Formula & Symmetry & Case & observed & Theory & Remark & Result \\
\hline
L10 NiPt & - & sheared by +4.5% between the [001] and [100] axes & unstrained Ni0.5Pt0.5 (alloy, Fm-3m): ordered moment = 0.28 μB (for Ni, magnetic diffuse neutron scattering) & r²SCAN+rVV10 & - & density of states within about 0.2 eV of the Fermi energy 0.994 states/eV per atom; average Fermi velocity 4.118 10⁵ m/s; degree of spin polarisation around E$_{F}$ -61.45 %; largest on-site spin moment 0.936 μ_B; ΔE vs. the undeformed cell 11.85 meV per atom; τ 6.518 GPa \\
tin platinum sulfide Sn$_{2}$PtS$_{6}$ & C2/m & -0.5% equibiaxial strain in (001) & - & HSE06+D3 & - & cell volume per atom 21.8 A^3/atom \\
C4H16B5NO11 & P1 & +1.5% biaxial strain in the (001) plane & unstrained C4H16B5NO11 (P1): volume = 9.50 Å³/atom (120 K, diffraction) & r²SCAN+rVV10 & doubtful: the cell isn't fully relaxed & cell volume per atom 9.2 A^3/atom \\
copper germanide Cu$_{8}$Ge & I4/mmm & -0.5% equibiaxial strain in (001) & - & r²SCAN & - & out-of-plane strain normal to (001) 0.650 % \\
manganese germanide MnGe$_{2}$ & C2/m & - & - & PET-OMat-S (machine-learned potential) & - & formation energy from the elements -0.04 eV atom⁻¹ \\
ZnSiAs2 & Pna21 & - & ZnSiAs2 (chalcopyrite, I-42d): band gap = 1.7 eV (300 K, direct) & TM & - & theoretical band gap 1.11 eV \\
lanthanum tungsten oxide La$_{2}$WO$_{6}$ & C2/m & - & - & r²SCAN & doubtful & hole effective mass (harmonic mean over directions) 2.522 mₑ \\
C6H4S4 & P21/c & at 6 GPa & - & PET-MAD-S 1.6+D3(BJ) (machine-learned potential) & without LO-TO splitting & highest-frequency Γ mode without LO–TO splitting 3279 cm⁻¹ \\